DFT results

Formula & Symmetry & System & Functional & Remark & Result & measured \\
\hline
Au4Sn3 & I-43d & Bi substituting for Sn, 1 in 12 & HSE06 & - & density of states within about 0.4 eV of the Fermi energy 0.318 states/eV per atom & - \\
Ba$_{8}$Pd$_{2}$Pt$_{3}$ (110) & C2/m & 7.6 Å slab & PET-OMAD-S (machine-learned potential) & - & specific surface energy 0.33 J m⁻² & - \\
CoNi$_{3}$Pt$_{2}$ & Cm & - & MACE-MPA-0 (machine-learned potential) & - & bulk modulus K 217 GPa & - \\
Cd$_{2}$CuGaSe$_{4}$ & Pmn2$_{1}$ & - & r²SCAN & - & average electron effective mass 0.08 m0 & - \\
FI$_{2}$La & P6$_{3}$/mmc & - & TPSS & - & average electron effective mass 1.11 m0 & - \\
Y8O3N & C222 & - & r²SCAN & - & D$_{calc}$ 5.267 g cm⁻³; ⟨d$_{NN}$⟩ 2.384 Å; length of lattice vector a 6.736 Å; b-axis lattice constant 10.74 Å; unit-cell parameter c 6.737 Å; average distance between O and its 6 nearest neighbours 2.431 Å & - \\
As$_{2}$CrCuSr & I$\bar{4}$m2 & Sr-site Ca (Ca$_{\mathrm{Sr}}$), site fraction 1/5 & r²SCAN+rVV10 & - & density of states within about 0.4 eV of the Fermi energy 0.381 states/eV per atom; near-E$_{F}$ spin polarization 89.64 %; net magnetic moment of the simulation cell (spin only) 15 Bohr magnetons; largest local spin magnetic moment μ$_{spin}$ 3.244 Bohr magnetons & - \\
Co$_{3}$Fe (100) & I4/mmm & 8.7 Å slab & LDA & - & density of states within about 0.2 eV of the Fermi energy 1.369 states/eV per atom; near-E$_{F}$ spin polarization -49.41 %; largest local spin magnetic moment μ$_{spin}$ 2.671 Bohr magnetons & - \\
O$_{4}$TiV (110) & C222$_{1}$ & 4.6 Å slab & PBEsol & - & electron affinity 5.24 eV & - \\
NiS$_{4}$Zr$_{2}$ & Cm & neutral antisite Ni on the S sublattice (Ni$_{\mathrm{S}}$) (site 2 of 4), 35-atom simulation cell, with respect to the elemental phases & HSE06 & - & defect formation enthalpy ΔH$_{f}$ 3.87 eV & - \\
CoPt & P4/nmm & - & MS1 & doubtful: it includes the strain energy of another functional's geometry & formation enthalpy -0.11 eV atom⁻¹ & CoPt (P4/mmm): formation enthalpy = -25 kJ/mol, or -0.13 eV/atom (thermochemical compilation) \\
B$_{2}$C$_{2}$Y (101) & I4/mcm & 8.5 Å slab & r²SCAN & - & density of states within about 0.2 eV of the Fermi energy 0.172 states/eV per atom & - \\
AlAsInSb & P$\bar{4}$m2 & - & HSE06 & - & calculated largest E$_{g}$ near the Fermi energy 0.849 eV; calculated ε(lowest unoccupied) − ε(highest occupied) 0.849 eV & - \\
BaSr (10$\bar{1}$0) & P$\bar{3}$m1 & 11.0 Å slab & MS0 & doubtful: it includes the strain energy of another functional's geometry & specific surface energy 0.34 J m⁻² & - \\
orthorhombic CaO$_{3}$Ti & - & O-site P (P$_{\mathrm{O}}$) (5-fold site), site fraction 1/24 & PBEsol+U & doubtful & calculated largest E$_{g}$ near the Fermi energy 1.011 eV & undoped CaO3Ti (Pnma): band gap = 3.3 eV (powder, diffuse reflectance) \\
AsAuLa (11$\bar{2}$0) & P6$_{3}$/mmc & 8.8 Å slab & HSE06 & - & E$_{vac}$ − E$_{F}$ 3.92 eV & - \\
As$_{2}$HfNi$_{2}$ & P$\bar{3}$m1 & Ni-site Co (Co$_{\mathrm{Ni}}$), site fraction 1/12 & r²SCAN & - & length of lattice vector a 3.929 Å; unit-cell parameter c 5.903 Å; ⟨d$_{NN}$⟩ (dopant site, 4-fold coordination) 2.290 Å; relative change in mean atomic volume -0.203 % & - \\
HfLi$_{4}$Pb$_{4}$Rh$_{4}$Ti$_{3}$ & P$\bar{4}$3m & - & MACE-MPA-0+D3(BJ) (machine-learned potential) & - & formation enthalpy -0.47 eV atom⁻¹ & - \\
Cl$_{6}$Cs$_{2}$MnTl (110) & Fm$\bar{3}$m & 11.2 Å slab & LDA & - & density of states within about 0.2 eV of the Fermi energy 0.207 states/eV per atom; near-E$_{F}$ spin polarization 100 %; largest local spin magnetic moment μ$_{spin}$ 4.324 Bohr magnetons & - \\
V3W3Cr2 & Immm & (010) surface, 8.5 Å film & PET-OMat-S (machine-learned potential) & - & specific surface energy 2.96 J m⁻² & - \\
Pd$_{6}$ScTa & P4/mmm & - & r²SCAN & - & length of lattice vector a 3.951 Å; unit-cell parameter c 7.932 Å; D$_{calc}$ 11.59 g cm⁻³; ⟨d$_{NN}$⟩ 2.765 Å; average distance between Ta and its 12 nearest neighbours 2.768 Å & - \\
Al$_{2}$Ga$_{2}$RuSc$_{3}$Zn & Amm2 & - & HSE06 & - & calculated E$_{g}$ 0.00 eV & - \\
AlN$_{2}$Sc (11$\bar{2}$0) & P3m1 & 8.3 Å slab & r²SCAN & - & specific surface energy 1.59 J m⁻² & - \\
Cu$_{2}$IrMg$_{3}$ & P$\bar{3}$m1 & neutral vacant Mg site (Va$_{\mathrm{Mg}}$) (next to 7 Cu, 1 Ir and 6 Mg), 48-atom supercell & r²SCAN & - & density of states within about 0.4 eV of the Fermi energy 0.305 states/eV per atom & - \\